## In2Ga2AlAs5 (R3m, #160), uniaxial strain ε = +0.5% along [11-20]
GGA-PBEsol results
V/N: 25.0 Å³/atom

## ScFe2 (Fd-3m)
GGA-PBEsol results
V/N: 13.5 Å³/atom
measured: volume = 14.53 Å³/atom (diffraction)